Computed values

crystal  symmetry  system  theory  remark  result  experiment
Mo4ZrSe10  P-3m1, No. 164  -  rVV10  -  lowest optical phonon at the zone centre (negative if imaginary) 16.62 cm⁻¹  -
AgCu2PSe4  I-42m  -  r²SCAN  -  lattice constant a 5.787 Å; lattice constant c 10.39 Å; density 5.554 g/cm³; mean distance to the nearest neighbour 2.347 Å  -
Cd2Zn2S2SeTe  Ama2, No. 40  -  r²SCAN  -  volume 25.4 Å³ per atom  -
GaLa2Te  R-3m, No. 166  -  N12  -  density of states within about 0.2 eV of the Fermi level 0.634 states/eV per atom; mean Fermi velocity 3.465 10⁵ m/s; energy relative to the Cmcm structure 112.6 meV/atom  -
FeRuSr2O6  C2/m, No. 12  +0.5% uniaxial strain along [100]  HSE06  doubtful: a label or description may not fit the structure that was computed  lattice constant a 9.579 Å  -
rhombohedral potassium niobate  -  -  r2SCAN+D3(BJ)-ATM  -  energy of formation -2.81 eV per atom  KNbO3 (orthorhombic perovskite, Amm2): formation enthalpy = -1336 kJ/mol (powder, 298 K, oxide melt solution calorimetry with thermochemical cycle)
SnTi3  Pm-3m, No. 221  -  HSE06  -  volume 17.8 Å³ per atom  -
Cd7Pd3  Im-3m, No. 229  -  HSE06  doubtful: it includes the strain energy of another functional's geometry  energy of formation -0.27 eV per atom  -
Mn2Cd2SSe3  P1, No. 1  +2.4% uniaxial strain along [001], other dimensions held  GGA-PBEsol  -  hole mass (harmonic mean over directions) 0.652 m_e; largest spin moment on one atom 4.166 μB; energy relative to the unstrained cell 3.124 meV/atom; uniaxial stress, positive in tension 1.737 GPa  -
Ni3FeTi4  P4/mmm, No. 123  -  GGA-PBEsol  -  density of states within about 0.2 eV of the Fermi level 1.196 states/eV per atom  -
Co2Fe3Mn2  Cm, No. 8  -  PET-OMat-S (machine-learned potential)  -  lowest optical phonon at the zone centre (negative if imaginary) 115.9 cm⁻¹  -
Zn5BeTe6  P3m1, No. 156  -  r²SCAN  -  volume 27.6 Å³ per atom  -